First-principles data

DFT-HSE06 predicts that ZnFeO2 in P-4m2 has a HSE06 band gap of 0.90 eV.
DFT-HSE06 predicts that CsCo$_{2}$ClF$_{5}$ in Ima2 has a HSE06 band gap of 1.13 eV.
DFT-HSE06 predicts that Ba$_{2}$Cu$_{3}$O$_{4}$Cl$_{2}$ in I4/mmm has a HSE06 band gap of 2.09 eV.
DFT-HSE06 gives SrEu$_{2}$Cl$_{6}$ in I4/mmm a HSE06 band gap of 3.78 eV.
DFT-HSE06 predicts that wurtzite MnO has a HSE06 band gap of 1.96 eV. Experimentally, MnO (Fm-3m) has a band gap of 3.6 eV.
DFT-HSE06 predicts that Cs$_{2}$NiAuO$_{4}$ in P$\bar{1}$ has a HSE06 band gap of 2.76 eV.
DFT-HSE06 predicts that MnB$_{2}$O$_{4}$ in I$\bar{4}$ has a HSE06 band gap of 5.88 eV.
DFT-HSE06 gives MnMo$_{2}$O$_{4}$ in R$\bar{3}$m a HSE06 band gap of 2.60 eV.
DFT-HSE06 gives FeMo$_{2}$O$_{4}$ in I4$_{1}$/amd a HSE06 band gap of 2.39 eV.
DFT-HSE06 predicts that Cs2CdSnPo4 in I-42m has a HSE06 band gap of 1.15 eV.
DFT-HSE06 gives Mg3Ni4O8 in R-3m a HSE06 band gap of 2.54 eV.
DFT-HSE06 predicts that rhombohedral perovskite LaMnO$_{3}$ has a HSE06 band gap of 0.18 eV. As measured, LaMnO3 (orthorhombic perovskite, Pnma) has a band gap of 1.3 eV.
DFT-HSE06 predicts that CuZnGa$_{4}$S$_{8}$ in P1 has a HSE06 band gap of 1.15 eV.
DFT-HSE06 gives MnV$_{2}$O$_{5}$ in C2/c a HSE06 band gap of 1.02 eV.
DFT-HSE06 predicts that CsNiCl$_{3}$ in P6$_{3}$/mmc has a HSE06 band gap of 4.50 eV. Experimentally, CsNiCl3 (P63/mmc) has an optical gap of 3.51 eV (powder, diffuse reflectance).
DFT-HSE06 predicts that EuSiF6 in R-3m has a HSE06 band gap of 4.68 eV.
DFT-HSE06 predicts that Na$_{2}$Cr$_{3}$Si$_{2}$O$_{8}$ in I4 has a HSE06 band gap of 2.96 eV.
DFT-HSE06 gives FeO in R$\bar{3}$m a HSE06 band gap of 0.00 eV.
DFT-HSE06 predicts that CrVTe$_{2}$I in Pnma has a HSE06 band gap of 0.70 eV.
DFT-HSE06 gives MnThF6 in Pmn21 a HSE06 band gap of 6.98 eV.
DFT-HSE06 gives KCuGaF$_{6}$ in P4mm a HSE06 band gap of 4.64 eV.
DFT-HSE06 predicts that 4H-BaMnO3 in P63/mmc has a HSE06 band gap of 3.42 eV.
DFT-HSE06 gives CsMnFeF$_{6}$ in P4$_{1}$ a HSE06 band gap of 1.59 eV.
DFT-HSE06 gives TlCoO$_{2}$ in I$\bar{4}$2d a HSE06 band gap of 1.94 eV.
DFT-HSE06 predicts that Cs9Ni8O17 in C2/m has a HSE06 band gap of 2.26 eV.
DFT-HSE06 gives NaNi$_{2}$O$_{4}$ in R$\bar{3}$m a HSE06 band gap of 1.55 eV.
DFT-HSE06 predicts that Li$_{3}$CrMnP$_{2}$ in Pmm2 has a HSE06 band gap of 0.55 eV.
DFT-HSE06 predicts that alpha-FeSO$_{4}$ has a HSE06 band gap of 3.94 eV.
DFT-HSE06 predicts that Ba$_{2}$NiNbO$_{6}$ in Fm$\bar{3}$m has a HSE06 band gap of 0.00 eV.
DFT-HSE06 gives Fe$_{3}$O$_{4}$ in I4$_{1}$/amd a HSE06 band gap of 0.67 eV.
DFT-HSE06 gives LiFeCr$_{4}$Se$_{8}$ in F$\bar{4}$3m a HSE06 band gap of 0.94 eV.
DFT-HSE06 gives NiAsO4 in P3121 a HSE06 band gap of 2.81 eV.